- Cd5S3Te2 in R3m: r²SCAN computed smallest direct gap 0.283 eV
- WZnAl2 in I-4m2, biaxial ε_∥ = -2%, (001) plane: r2SCAN+rVV10 volume 14.0 Å³/atom
- Nb4AsP3 in C2, -1.5% biaxial strain in the (001) plane: HSE12s density of states within about 0.2 eV of the Fermi level 0.078 states/eV per atom, energy relative to the unstrained cell 10.95 meV/atom, mean in-plane stress, positive in tension -7.614 GPa
- cubic mercury(II) fluoride: LDA (VWN) computed band gap 0.68 eV
- K2Ca2BiAs in P4mm: PBEsol on HSE06 bands + spin-orbit coupling electron mobility at 300 K (mean over directions) 145.6 cm²/(V s), electron mobility at 300 K (in the basal plane) 153.6 cm²/(V s), electron mobility at 300 K (along c) 129.6 cm²/(V s)
- copper(I) oxide in Pn-3m, biaxial ε_∥ = +1.5%, (111) plane: PET-MAD-S 1.6 (machine-learned potential) mean lattice thermal conductivity at 300 K 4.326 W/(m K), lattice thermal conductivity across the c axis at 300 K 4.679 W/(m K), lattice thermal conductivity along the c axis at 300 K 3.619 W/(m K), mean lattice thermal conductivity at 300 K with a single isotope of each element 4.389 W/(m K); vs expt.: unstrained Cu2O (Pn-3m): thermal conductivity 5.6 W/(m K) (single crystal, 300 K), thermal conductivity 0.0558 W/(cm K) (299.6 K, 99.96% pure, large single crystal); unstrained Cu2O (cuprite, Pn-3m): thermal conductivity 5.58 W/(m K) (299 K)
- Ti2IrNi3 in R-3m: GGA-PBEsol longitudinal speed of sound in a polycrystal 6.036 km/s, transverse speed of sound in a polycrystal 3.227 km/s, elastic Debye temperature 457.5 K
- Sc4Se3STe2 in C2: GGA-PBEsol hole mass (harmonic mean over directions) 0.222 m_e, shear modulus (Hill average) 30.47 GPa, Young's modulus (Hill average) 75.20 GPa, Poisson's ratio (Hill average) 0.234, longitudinal speed of sound in a polycrystal 4.364 km/s
- Ti4Co7Ni in P2/m, 10 GPa: CHGNet 0.3.0 (machine-learned potential) volume 11.7 Å³/atom
- Ba3MgN in Pm-3m: optB88-vdW energy of formation -0.31 eV/atom
- MgZn3Te2SSe in Amm2: HSE energy of formation -0.86 eV/atom
- Hf3TiCN3 in Pm-3m: SOGGA (remark: without LO-TO splitting) top optical phonon 623 cm-1